Within r2SCAN, Ni2BiS [I-42d, tetragonal] is found to have a computed band-gap energy (incl. SOC) of 0.00 eV. Within r2SCAN+rVV10, Ca2ScHfBi4 [P2/m, monoclinic] is found to have a computed band-gap energy (incl. SOC) of 0.00 eV. Within HSE06, Y8SiTe4Se3 [R-3m, rhombohedral] is found to have a computed band-gap energy (incl. SOC) of 0.00 eV. Re4Al11 [P-1, triclinic] was studied in r2SCAN, where its computed band-gap energy (incl. SOC) equals 0.00 eV. Within r2SCAN, Co13Ir2 [P-1, triclinic] is found to have a computed band-gap energy (incl. SOC) of 0.00 eV. Within r2SCAN, MgPtBi [F-43m] is found to have a computed band-gap energy (incl. SOC) of 0.00 eV. ordered Sn0.75Ge0.25Se [P2/c, monoclinic] was studied in HSE06, where its computed band-gap energy (incl. SOC) equals 0.05 eV. NbVW [Cmme, orthorhombic] was studied in r2SCAN, where its computed band-gap energy (incl. SOC) equals 0.00 eV. Within r2SCAN, Mg2TaPd8 [C2/m, monoclinic] is found to have a computed band-gap energy (incl. SOC) of 0.00 eV. Sc6Ir5Zn [Immm] was studied in r2SCAN, where its computed band-gap energy (incl. SOC) equals 0.00 eV. ThRuOsGe2 [I-4m2, tetragonal] was studied in r2SCAN, where its computed band-gap energy (incl. SOC) equals 0.00 eV. Within HSE06, NiPtTe3 [R-3m, rhombohedral] is found to have a computed band-gap energy (incl. SOC) of 0.00 eV. Within HSE06, La2Pd2SbP [P-6m2, hexagonal] is found to have a computed band-gap energy (incl. SOC) of 0.00 eV. Within r2SCAN, Cr2IrAl2B2 [Cmmm, orthorhombic] is found to have a computed band-gap energy (incl. SOC) of 0.00 eV. YRhPdAu [Pmmm, orthorhombic] was studied in r2SCAN, where its computed band-gap energy (incl. SOC) equals 0.00 eV. Within r2SCAN+rVV10, Ba2YMnTe5 [Cmc21] is found to have a computed band-gap energy (incl. SOC) of 0.00 eV. AgAu2Zn4 [R-3m] was studied in r2SCAN, where its computed band-gap energy (incl. SOC) equals 0.00 eV. Within r2SCAN, LaMg2Cu2Sn2 [R-3m] is found to have a computed band-gap energy (incl. SOC) of 0.00 eV. Ba14Rh3Au6 [Cm] was studied in r2SCAN, where its computed band-gap energy (incl. SOC) equals 0.00 eV. Er2YbS4 [Pnma, orthorhombic] was studied in r2SCAN (remark: 4f levels left out), where its computed band-gap energy (incl. SOC) equals 0.00 eV. Within r2SCAN, Ca3Pt4Al4 [I-43m, cubic] is found to have a computed band-gap energy (incl. SOC) of 0.00 eV. CuAuTe4 [P2/c, monoclinic] was studied in HSE06, where its computed band-gap energy (incl. SOC) equals 0.00 eV. Within r2SCAN, Mg2Ir2Ge [Immm, orthorhombic] is found to have a computed band-gap energy (incl. SOC) of 0.00 eV. SrPtAs [P-6m2, hexagonal] was studied in r2SCAN, where its computed band-gap energy (incl. SOC) equals 0.00 eV. In the lab, SrPtAs (P63/mmc) shows a band gap of 0 eV (a metal, no gap).